First-principles data

[r2SCAN+rVV10, averaged at 300 K] Sr2GaNbO6 in #148: mean hole effective mass m_h* = 2.07 m0
[PBEsol, from the optical spectrum] half-Heusler MgPdSb, wavelength: 633, thickness: 10: plasma frequency of the Drude term = 6.20 eV
[Boltzmann equation in r2SCAN] NaBi2InO6 in #143, temperature: 300: r²SCAN-calculated mean κ_ph at 300 K = 2.08 W/(m K), lattice thermal conductivity along the least conductive direction at 300 K (BTE, r2SCAN) = 1.85 W/(m K), κ_L,max/κ_L,min at 300 K (r2SCAN, BTE) = 1.19, r2SCAN average phonon linewidth-to-frequency ratio at 300 K = 4.3 %, relative coherence contribution to the lattice thermal conductivity at 300 K (BTE, r2SCAN) = 23 %
[r2SCAN meta-GGA] Li3Hg3Nb2O4 in #164: formation energy per atom = -1.7 eV/atom
[optB86b-vdW] Cs2Au2Hg in #8: formation energy per atom = -0.2 eV/atom
[r2SCAN meta-GGA] TaMoN in #129: volume = 12 Å^3/atom; vs expt.: volume = 12.34 Å³/atom (diffraction)
[HSE06 hybrid DFT] SrCaCdBiAs in Cmc21: computed direct band gap = 0.59 eV, mass per unit volume = 5.67 g/cc, energy relative to the most stable decomposition products = 36 meV/atom
[anisotropic Eliashberg theory in r2SCAN] AgAu2 in I4/mmm: Tc within anisotropic Migdal-Eliashberg theory at the r2SCAN level = 0.0 K
[r2SCAN meta-GGA] TlInSiTe4 in #82: mass per unit volume = 5.58 g/cc, energy relative to the most stable decomposition products = 26 meV/atom, E_coh per atom = 2.90 eV/atom
[r2SCAN meta-GGA] CsNaLiCl3 in #44: volume = 27 Å^3/atom
[r2SCAN+rVV10] Na2LiAlH6 in #225: formation energy per atom = -0.3 eV/atom
[an optimally tuned hybrid (PBE-based)] α-LiGaO2: tuned short-range exact-exchange mixing parameter = 27.2 %, Wannier spread Ω of the orbital used for tuning = 1.05 Å²